Measurements on Ca5Si3 (I4/mcm) find a volume of 27.13 Å³/atom (diffraction). When Ca₅Si₃ in I4/mcm is calculated with PBE, the volume is 27.0 Å³/atom.
We ran r2SCAN on SnSi₅ in P2₁/m and found that its lattice constant a is 5.624 Å, its lattice constant b is 3.970 Å, its lattice constant c is 11.94 Å, its density is 3.228 g/cm³, its mean distance to the nearest neighbour is 2.384 Å and its β of the conventional cell is 90.06 °.
When ScInAlN3 in C2/m is calculated with PBE (remark: doubtful), the electron effective mass is 0.54 m_e.
When Ge₂Si in I4̄m2 ((110) biaxial strain, ε∥ = +2%, ε⊥ = 0) is calculated with rev-vdW-DF2, the energy relative to the unstrained cell is 8.741 meV/atom and the mean in-plane stress, positive in tension is 2.950 GPa.